rhombohedral ZnIn2S4 (R3m): calculated and measured properties

Lattice constant a. Measurements give 3.873 Å (polytype IIIa) and 3.85 Å (triply primitive hexagonal cell). Calculations give 3.883 Å with PBE+D3(BJ), 3.88 Å with HSE06+D3 and 3.874 Å with r2SCAN+D3(BJ).

Band gap. In the lab it is 2.86 eV (single crystal, optical absorption at room temperature) and 2.99 eV (single crystal, 91 K, optical absorption). Calculations give 0.18 eV with rev-vdW-DF2, 0.57 eV with r2SCAN+D4, 0.56 eV with r2SCAN+rVV10, 1.24 eV with HSE06+D3, 0.13 eV with GGA-PBE, 0.51 eV with r²SCAN, 0.33 eV with LDA, 0.30 eV with PBE+D3(BJ), 0.39 eV with revTPSS, 0.57 eV with r2SCAN+D3(BJ)-ATM, 1.10 eV with HSE06, 0.59 eV with r2SCAN+D3(BJ), 1.08 eV with HSEsol and 1.17 eV with HSE06+D3(BJ).

Volume. In the lab it is 22.65 Å³/atom (diffraction). Calculations give 23.12 Å³/atom with rev-vdW-DF2, 22.71 Å³/atom with r2SCAN+rVV10, 23.13 Å³/atom with r2SCANh, 24.14 Å³/atom with GGA-PBE, 22.67 Å³/atom with r2SCAN+D3(BJ), 22.66 Å³/atom with PET-MAD-S 1.6+D3(BJ) (machine-learned potential), 22.79 Å³/atom with r2SCAN+D3(BJ)-ATM, 22.85 Å³/atom with HSE06+D3, 23.2 Å³/atom with r²SCAN, 22 Å³/atom with LDA, 22.77 Å³/atom with vdW-DF-cx, 22.8 Å³/atom with r2SCAN+D4, 22.68 Å³/atom with MACE-MPA-0+D3(BJ) (machine-learned potential) and 23.29 Å³/atom with optB88-vdW+U.

Density. Measurements give 4.38 g/cm³ ((III)a layered polytype). Calculations give 4.47 g/cm³ with HSEsol, 4.33 g/cm³ with r²SCAN, 4.16 g/cm³ with GGA-PBE, 4.429 g/cm³ with r2SCAN+D3(BJ), 4.42 g/cm³ with r2SCAN+rVV10, 4.393 g/cm³ with HSE06+D3, 4.423 g/cm³ with PBE+D3(BJ), 4.34 g/cm³ with r2SCANh and 4.36 g/cm³ with optB86b-vdW.

Lattice constant c. Experiment gives 37.06 Å (hexagonal cell), 37.1 Å (In2ZnS4 type, rhombohedral (hR7)), 37.02 Å ((III)a layered polytype, 300 K) and 37.067 Å (polytype IIIa). Calculations give 36.63 Å with r2SCAN+D3(BJ), 36.81 Å with HSE06+D3 and 36.5 Å with PBE+D3(BJ).